First-principles data

TiTaSi (space group P4/mbm) by MACE-MPA-0 (machine-learned potential) -> bulk modulus 179 GPa
HgCd2SSe2 (space group P1) by PET-OMat-S+D3(BJ) (machine-learned potential) -> bulk modulus 52 GPa
Al₃PdSr₃Ge₂ (space group P6̄2m) by DFT (r2SCAN) -> bulk modulus 58 GPa
ordered AlP₀.₂₅As₀.₂₅Sb₀.₅ (space group Amm2) by DFT (r2SCAN) -> bulk modulus 67 GPa
ordered TiTa₁.₅Nb₀.₅Mo₅ (space group Pmmm) by MACE-MPA-0 (machine-learned potential) -> bulk modulus 247 GPa
LuSbI₆ (space group C2) by rVV10 -> bulk modulus 14 GPa
ordered In₀.₈Ga₀.₂Te₀.₆Se₀.₄ (space group R3m) by DFT-PBEsol -> bulk modulus 50 GPa
Sb₄TeSe₃Br₄ (space group P3m1) by HSE06+D3 -> bulk modulus 16 GPa
Ba3CaTe4 (space group P2/c) by PET-MAD-S 1.6 (machine-learned potential) -> bulk modulus 33 GPa
Cu₂Au₂NiCo₃N₂ (space group Fmmm) by SevenNet-0 (machine-learned potential) -> bulk modulus 134 GPa
Sn₂Ca (space group R3̄m) by DFT-PBEsol -> bulk modulus 41 GPa
PbSiO3 (space group Pm-3m) by vdW-DF -> bulk modulus 178 GPa [experiment: PbSiO3 (P2/c): bulk modulus = 52 GPa (synchrotron X-ray diffraction in a diamond anvil cell with helium)]
Sr2MgIn2 (space group P4/mbm) by DFT-PBEsol -> bulk modulus 31 GPa
Bi₂CoLa₄ (space group Cmmm) by DFT (r2SCAN) -> bulk modulus 45 GPa
ordered Hf₁.₅Ti₀.₅CrIr (space group I4mm) by DFT (r2SCAN) (remark: doubtful) -> bulk modulus 170 GPa
LaMg₅Ba₄ (space group P4/mmm) by DFT-PBEsol -> bulk modulus 20 GPa
Al4ZrSiO10 (space group Amm2) by DFT-PBEsol -> bulk modulus 193 GPa
rock-salt InN by vdW-DF3-opt2 -> bulk modulus 168 GPa [experiment: bulk modulus = 170 GPa]
CuZrP2 (space group P4/nmm) by PET-OMAD-S (machine-learned potential) -> bulk modulus 133 GPa
ordered Sn₀.₄Si₀.₂Ge₀.₄ (space group Cm) by DFT-PBEsol -> bulk modulus 57 GPa
RuCr₃V₂Mn₂ (space group Pmmm) by SevenNet-l3i5 (machine-learned potential) -> bulk modulus 201 GPa
AuYGe (space group Cmc2₁) by DFT (r2SCAN) -> bulk modulus 100 GPa
Ga₂AgRh₂ (space group P4/mbm) by PET-MAD-S 1.6 (machine-learned potential) -> bulk modulus 157 GPa
BaMgAuZn (space group R3m) by PET-OMat-S (machine-learned potential) -> bulk modulus 36 GPa
NiPdSr₂As₄ (space group Amm2) by SevenNet-l3i5 (machine-learned potential) -> bulk modulus 70 GPa
Mn6Fe4CoGe (space group Amm2) by PET-OMat-S (machine-learned potential) -> bulk modulus 166 GPa
Sn₄MoNb (space group I4/mcm) by DFT-PBEsol -> bulk modulus 118 GPa
FeMnYSi₂ (space group I4̄m2) by DFT-PBEsol -> bulk modulus 151 GPa
Ca₆O₅F (space group C2/m) by SevenNet-0 (machine-learned potential) -> bulk modulus 76 GPa
Li2B2Se3S (space group C2) by DFT-PBEsol -> bulk modulus 61 GPa
Sc4Pd2CuIn (space group R-3m) by MACE-MPA-0 (machine-learned potential) -> bulk modulus 77 GPa
Pt₆Rh₂CoSc₃ (space group C2/m) by DFT-PBEsol -> bulk modulus 212 GPa